Calculated properties

According to DFT-r2SCAN, I on the Te site (ITe) (4-fold site) in Pd3Te4 in C2/m, monoclinic (on 1 of 16 sublattice sites) has a substitution energy of 0.24 eV.
At the r²SCAN+SOC level, a (10-11) slab of D019 Ti3Sn in P63/mmc, hexagonal (3.4 Å slab) shows a density of states within about 0.2 eV of the Fermi level of 1.476 states/eV per atom.
At the DFT-PBEsol level, GdAu2Si2 in I4/mmm, tetragonal shows a net moment of 1.38 μB per atom.
At the HISS level, the (100) surface of Nb2WMo4 in Fmm2 (7.9 Å film) shows a density of states within about 0.2 eV of the Fermi level of 0.592 states/eV per atom.
At the PET-MAD-S 1.6 (machine-learned potential) level, Ta4Mo2C5 in C2, monoclinic shows a transverse speed of sound in a polycrystal of 2.820 km/s and an elastic Debye temperature of 411.8 K.
Measurements on CdZn3Se4 (alloy, F-43m) find a band gap of 2.46 eV (film, 15 K, photoluminescence). At the DFT (LDA) level, Al substituting for Zn (site 1 of 3) in CdZn3Se4 in Cm (1 in 12) shows a calculated widest gap near the Fermi level of 0.849 eV and a calculated gap between filled and empty levels of 0.000 eV.
At the rVV10 level, a neutral W monovacancy (VW) in W2TiMoTe8 in P-6m2, hexagonal (36-atom supercell, elemental reference states) shows a defect formation energy of 2.41 eV.
According to PBEsol+SOC, the (100) surface of Ga8Al3 in C2/m (4.3 Å film) (remark: doubtful) has a density of states within about 0.2 eV of the Fermi level of 0.480 states/eV per atom.
In experiments on undoped Ba2YTaO6 (Fm-3m), the band gap is 4.6 eV (powder, diffuse reflectance). At the DFT-HSE06 level, Hf on the Y site (HfY) in tetragonal double perovskite Ba2YTaO6 (on 1 of 4 sublattice sites) shows a calculated widest gap near the Fermi level of 4.717 eV and a calculated gap between filled and empty levels of 0.000 eV.
According to PBEsol+DMFT, RuCo4InGa2 in I4/mmm, tetragonal has a largest lasting moment of a d shell in the paramagnet of 0.392 μB, a largest instantaneous moment of a d shell of 1.577 μB and a mass enhancement of the quasiparticles of 1.595.
At the OFR2 level, a neutral Pt monovacancy (VPt) in MnFePtNi in Imm2, orthorhombic (32-atom supercell, elemental reference states) (remark: doubtful: it includes the strain energy of another functional's geometry) shows a defect formation energy of 2.23 eV.
According to DFT-HSE06, the (110) surface of RhCo in I41/amd (7.7 Å film) has a density of states within about 0.2 eV of the Fermi level of 0.311 states/eV per atom, a spin polarisation near the Fermi level of -34.65 % and a largest spin moment on one atom of 2.469 μB.